Crystal & Symmetry & System & Functional & Remark & Theoretical smallest valence-to-conduction band gap at the same k-point [eV] & measured \\
\hline
rhombohedral GeLi$_{8}$O$_{6}$ & R$\bar{3}$ & at the lattice parameters of Li$_{8}$SnO$_{6}$ & PBE0@PBE & - & 6.002 & - \\
orthorhombic BaF$_{2}$ & - & - & HSE06@PBE & - & 9.352 & BaF2 (fluorite, Fm-3m): smallest direct gap = 11.0 eV (single crystal, Γ15-Γ1 interband transition, above exciton peak, reflection spectra) \\
monoclinic AsMgO$_{6}$V & Cm & - & PBE0 & - & 4.651 & - \\
cubic MgO$_{6}$Pb$_{2}$Te & - & (001)-plane biaxial strain: -0.75% & r2SCAN & - & 3.474 & - \\
ClCuTe$_{2}$ & - & nanosheet & r2SCAN & - & 1.287 & - \\
hexagonal ordered In$_{0.5}$Ga$_{0.5}$S & P$\bar{6}$m2 & uniaxial strain ε = +1.5% along [0001] & PBE+D3(BJ) & - & 1.147 & - \\
KZnLaH6 & P3m1 & +3% shear strain between [0001] and [1-100] & PBE0@PBE & - & 3.798 & - \\
NiWO4 & P2/c & spins alternating (001) planes & PBE+U & - & 2.669 & NiWO4 (P2/c): smallest direct gap = 3.0 eV (nanostructure, UV-Vis-NIR absorbance) \\
pyrochlore Bi$_{2}$O$_{7}$Sn$_{2}$ & Fd$\bar{3}$m & - & WC & - & 2.837 & - \\
tetragonal O$_{3}$SrTi & P4mm & - & GW (G₀W₀@PBE) & - & 3.780 & O3SrTi (Pm-3m): smallest direct gap = 3.74 eV (photoelectrolysis quantum efficiency) \\
hexagonal ordered W$_{0.5}$Mo$_{0.5}$Te$_{2}$ & P$\bar{6}$m2 & - & GW (G₀W₀@PBE) & - & 1.312 & - \\
RbYOS & Pmm2 & - & HSE06@PBE & - & 2.435 & - \\
hexagonal C$_{2}$SiTi & P6$_{3}$mc & uniaxial strain ε = +1.5% along [0001] & GW (G₀W₀@PBE) & - & 1.699 & - \\
monoclinic Na$_{2}$O$_{3}$Zn$_{2}$ & P2$_{1}$/c & (100)-plane biaxial strain: -3.6% & HSE06@PBE & - & 2.917 & - \\
SeTeZr & - & nanosheet & PBE & - & 0.569 & - \\
monoclinic GeN$_{4}$Si$_{2}$ & Pm & pressure: 6 GPa & LDA & - & 4.151 & - \\
trigonal BeCd$_{2}$Se$_{2}$Te & P3m1 & - & GLLB-SC & - & 1.764 & - \\
trigonal B$_{2}$GaN$_{2}$P & P3m1 & pressure: 10 GPa & PW91 & - & 1.562 & - \\
triclinic Na$_{4}$O$_{5}$Te & P$\bar{1}$ & pressure: 16 GPa & PBE & - & 2.831 & - \\
trigonal ordered Mg$_{0.5}$Zn$_{0.5}$Te & P3m1 & (0001)-plane biaxial strain: +2% & LDA & - & 1.129 & - \\
AsGa & - & - & GW (G₀W₀@PBE) & - & 0.996 & band gap = 1.4 eV (cubic, 298 K) \\
InGa3Al2N6 & Cm & - & r2SCAN & - & 2.258 & - \\
AlSb & F-43m & +4.5% biaxial strain in the (111) plane & GW (G₀W₀@PBE) & - & 1.207 & unstrained AlSb (zincblende, F-43m): smallest direct gap = 2.22 eV (298 K, electroreflectance) \\
orthorhombic Cl$_{2}$OSr$_{2}$ & Cmmm & pressure: 1.5 GPa & GLLB-SC & - & 7.373 & - \\
trigonal HfSSe & P3m1 & - & rev-vdW-DF2 & - & 1.544 & - \\
monoclinic Al$_{2}$AsGaN$_{2}$ & P2$_{1}$ & - & LAK & - & 2.962 & - \\
rock-salt MgS & Fm-3m & +1.8% shear strain between [001] and [110] & B3LYP & - & 5.112 & - \\
orthorhombic AsOsP & Pmn2$_{1}$ & - & HSEsol & - & 1.699 & - \\
tetragonal H$_{4}$K$_{2}$Mg & I4/mmm & (001)-plane biaxial strain: +3.6% & PBE+D3(BJ) & - & 3.952 & - \\
orthorhombic S$_{2}$Zr & Pca2$_{1}$ & uniaxial strain ε = +0.75% along [100] & PBEsol & - & 1.097 & - \\
orthorhombic GeHfO$_{4}$ & Cmmm & - & HSE06@PBE & - & 3.423 & - \\
cubic Mg$_{2}$Si & Fm$\bar{3}$m & - & AM05 & doubtful: the gap is so narrow that the bands may be crossed or inverted & 1.924 & smallest direct gap = 2.17 eV \\